DFT results

GdIrBr6 in C2; r2SCAN+rVV10; Gd magnetic moment: 6.96 μB
Pt6PdFe in P4/mmm; r²SCAN; Fe magnetic moment: 3.53 μB; Pd magnetic moment: 0.16 μB
TiPu2Rb3Se6 in C2/m; r2SCAN+rVV10; Pu magnetic moment: 4.83 μB; Ti magnetic moment: 0.90 μB
Fe2CrGe in I4/mmm; r²SCAN; Fe magnetic moment: 2.62 μB; Cr magnetic moment: -2.94 μB; Ge magnetic moment: 0.05 μB
CoFeHf2 in P4/mmm; r²SCAN; Hf magnetic moment: -0.27 μB; Fe magnetic moment: 1.16 μB; Co magnetic moment: 1.28 μB
AlFe2B2 in P4/mbm; r²SCAN; Fe magnetic moment: 1.56 μB [experimental value: AlFe2B2 (Cmmm): ordered moment = 1.19 μB (powder, for Fe, 2 K, saturation magnetization per Fe atom)]
Heusler AlMnPd2 in Fm-3m; r²SCAN; Pd magnetic moment: 0.15 μB; Mn magnetic moment: 4.07 μB; Al magnetic moment: -0.04 μB [experimental value: AlMnPd2 (cubic, Pm-3m): ordered moment = 4.4 μB (for Mn, 4.2 K)]
NiRhPt6 in P4/mmm; r²SCAN; Ni magnetic moment: 1.03 μB; Rh magnetic moment: 1.01 μB
NiFeGe in P21/m; r²SCAN; Fe magnetic moment: 2.69 μB; Ni magnetic moment: 0.20 μB; Ge magnetic moment: -0.04 μB
IrLaBaO6 in P312; r²SCAN; Ir magnetic moment: 0.77 μB; O magnetic moment: 0.12 μB
ZnK6F12 in R-3; r²SCAN; Zn magnetic moment: 0.27 μB
C18H24CuN2O12 in P-1; r2SCAN+rVV10; Cu magnetic moment: 0.70 μB
InCe3K4S8 in R-3m; r2SCAN+rVV10; Ce magnetic moment: 0.95 μB
Fe4Si in I4/m; r²SCAN; Fe magnetic moment: 2.62 μB; Si magnetic moment: -0.10 μB
Pu2MgCuO8 in Cmmm; r²SCAN; Cu magnetic moment: -0.68 μB; Pu magnetic moment: 1.91 μB
VMnRbI6 in C2; r2SCAN+U+rVV10; Mn magnetic moment: 4.61 μB; V magnetic moment: 2.02 μB
Na3AgPu2S6 in C2/m; r²SCAN; Ag magnetic moment: -0.04 μB; Pu magnetic moment: 4.06 μB
VAgI4 in C2/m; r2SCAN+U+rVV10; Ag magnetic moment: -0.12 μB; V magnetic moment: 2.44 μB
GaIn2Co2 in Immm; r²SCAN; Co magnetic moment: 1.29 μB; In magnetic moment: -0.03 μB; Ga magnetic moment: -0.05 μB
V3Mg2O8 in P63mc; r2SCAN+U; V magnetic moment: 0.81 μB
Y6PdSi2 in P-62m; r²SCAN; Pd magnetic moment: 0.07 μB; Si magnetic moment: -0.06 μB
BaCaCrF7 in P21/c; r2SCAN+U; Cr magnetic moment: 2.39 μB
PaOTe in P4/nmm; r2SCAN+rVV10; Pa magnetic moment: 0.77 μB; O magnetic moment: -0.03 μB; Te magnetic moment: -0.06 μB
AuFe in P4/mmm; r²SCAN; Fe magnetic moment: 3.21 μB; Au magnetic moment: 0.04 μB [experimental value: AuFe (P4/mmm): ordered moment = 2.5 μB (film, for Fe); AuFe (alloy, Fm-3m): ordered moment = 0.2 μB (for Au, XMCD at the Au L3)]
PaEuO4 in R-3m; r²SCAN; Eu magnetic moment: 6.01 μB
NiCa2AsN in P4/mmm; r²SCAN; Ni magnetic moment: 0.06 μB
PtFe2Mn in I4/mmm; r²SCAN; Mn magnetic moment: -3.71 μB; Fe magnetic moment: 2.96 μB; Pt magnetic moment: 0.13 μB
Na4Cu(P3O9)2·4H2O in P-1; r2SCAN+U; Cu magnetic moment: 0.79 μB
UIBr2 in Cmcm; r2SCAN+rVV10; U magnetic moment: 2.80 μB
Pt3NiK2O6 in R-3m; r2SCAN+U; Ni magnetic moment: 1.68 μB; Pt magnetic moment: 0.37 μB; O magnetic moment: 0.12 μB
Ni6Ce3Si2 in Im-3m; r²SCAN; Ce magnetic moment: 0.48 μB; Ni magnetic moment: 0.17 μB
MnCuCsCl5 in C2/c; r2SCAN+U+rVV10; Cu magnetic moment: -0.54 μB; Mn magnetic moment: 4.38 μB